Computed values

SiO2 in Ima2, +1.5% biaxial strain in the (001) plane by revPBE+D3 (remark: doubtful: it relaxed to a cell whose proportions differ from the given one's by over 8%) => calculated smallest direct gap 6.428 eV; vs experiment: unstrained SiO2 (P42/mnm): optical gap = 8.75 eV (single crystal, 290 K, optical absorption threshold)
L21 Ni2MnIn, -2.4% biaxial strain in the (001) plane, other dimensions held by optB86b-vdW => density of states within about 0.2 eV of the Fermi level 0.672 states/eV per atom, mean Fermi velocity 4.527 10⁵ m/s, spin polarisation near the Fermi level -33.65 %, largest spin moment on one atom 3.427 μB; vs experiment: unstrained Ni2MnIn (Fm-3m): ordered moment = 3.7 μB (for Mn, 15 K, XMCD)
monoclinic HfTaMoC3 in C2/c, No. 15 by PBE => formation energy -0.5 eV per atom
monoclinic MgPbGe2N4 in Cm, No. 8, at 2.5 GPa by MACE-MPA-0 (machine-learned potential) => volume 14 Å³ per atom
monoclinic MgCr2F10 in C2, No. 5 by PBE+U => largest spin moment on one atom 2.020 μB
VN in P63mc, +0.5% biaxial strain in the (0001) plane by optB88-vdW => volume 11 Å³ per atom; vs experiment: unstrained VN (Fm-3m): volume = 8.79 Å³/atom (diffraction)
monoclinic SiGeN2O in P21, No. 4, +2% biaxial strain in the (100) plane by GLLB-SC => electron effective mass 0.43 electron masses
monoclinic Ge3CO8 in C2, No. 5 by PBE => calculated smallest direct gap 3.483 eV
Cu2InGaO4 in P-3m1 by LDA+U => calculated band gap 0.9 eV
RuBN2 in P-6m2 by rVV10 (remark: without LO-TO splitting) => highest zone-center phonon 991 cm⁻¹
tetragonal Sr2NbTiO6 in P4/mmm, No. 123, +1.5% biaxial strain in the (001) plane by PBEsol => density of states within about 0.2 eV of the Fermi level 0.203 states/eV per atom, energy relative to the unstrained cell 7.019 meV/atom, mean in-plane stress, positive in tension 5.804 GPa
orthorhombic PdCoB in Fmmm, No. 69 by revPBE => magnetic moment 0.4 μB per atom
cubic Ti2MoPt in Fm-3m, No. 225 by PET-OMat-S (machine-learned potential) => volume 16 Å³ per atom
tetragonal GaInY2As4 in P4/mmm, No. 123 by PET-OMAD-S (machine-learned potential) => formation energy -0.7 eV per atom
hexagonal Zr4GaAlC2 in P-6m2, No. 187 by PBEsol => volume 17 Å³ per atom
HfTiO4 in Pmmn by r2SCAN => calculated smallest direct gap 2.705 eV
rhombohedral TaNbW5Mo in R3m, No. 160, -1.6% biaxial strain in the (0001) plane by r2SCAN => energy relative to the unstrained cell 11.71 meV/atom, mean in-plane stress, positive in tension -7.059 GPa
monoclinic TiSn3Se8 in P2/m, No. 10, +2.25% biaxial strain in the (100) plane by PBE+D3(BJ) => volume 25 Å³ per atom
cubic perovskite RbZnF3 by SevenNet-0 (machine-learned potential) => volume 15 Å³ per atom; vs experiment: RbZnF3 (P63/mmc): volume = 14.50 Å³/atom (diffraction)
orthorhombic Ge2SbVO6 in Amm2, No. 38 by PET-OMat-S (machine-learned potential) (remark: without LO-TO splitting) => highest zone-center phonon 850 cm⁻¹
hexagonal CrNbAs2Cl2 in P-6m2, No. 187 by r2SCAN => density of states within about 0.4 eV of the Fermi level 0.293 states/eV per atom
trigonal AgCu2Au in P3m1, No. 156, -1.2% biaxial strain in the (10-10) plane by LDA => calculated band gap 0.0 eV
trigonal CaMg2Bi2 in P-3m1, No. 164, -1% uniaxial strain along [1-100] by PBEsol => lowest optical phonon at the zone centre (negative if imaginary) 55.98 cm⁻¹
ZrGe2SiO8 in Cmm2 by r2SCAN => calculated smallest direct gap 3.050 eV